First-principles data

## LiNb2Se4 (Pnnm, No. 58)
r2SCAN results
cell volume per atom: 20.6 A^3/atom

## Na8O6Sn (R-3, No. 148)
r2SCAN+rVV10 results
cell volume per atom: 12.5 A^3/atom

## Nb3B3C (Cmcm)
r2SCAN results
cell volume per atom: 10.5 A^3/atom
experiment: volume 10.47 Å³/atom (diffraction)

## Na2S2Sn (Pnma, No. 62)
r2SCAN+rVV10 results
cell volume per atom: 23.9 A^3/atom

## orthorhombic strontium tin oxide (Pnma, No. 62)
r2SCAN results
cell volume per atom: 13.3 A^3/atom
experiment: volume 13.13 Å³/atom (diffraction)

## BaLaAl4H (P3m1)
r2SCAN results
cell volume per atom: 24.1 A^3/atom

## Br3ClK2Sr (Pmc21, No. 26)
r2SCAN results
cell volume per atom: 35.6 A^3/atom

## RbBaAl3Si (P4/nmm)
r2SCAN results
cell volume per atom: 28.3 A^3/atom

## ZrRhBi (F-43m)
r2SCAN+rVV10 results
cell volume per atom: 21.7 A^3/atom

## La2NiSb4 (P-4m2)
r2SCAN results
cell volume per atom: 27.7 A^3/atom

## Ga4Sr (I4/mmm, No. 139)
PBE results
cell volume per atom: 21.8 A^3/atom
experiment: volume 21.22 Å³/atom (120 K, diffraction)

## Pb2Pd (P-3m1, No. 164)
r2SCAN results
cell volume per atom: 25.4 A^3/atom
experiment: Pb2Pd (I4/mcm): volume 22.95 Å³/atom (diffraction)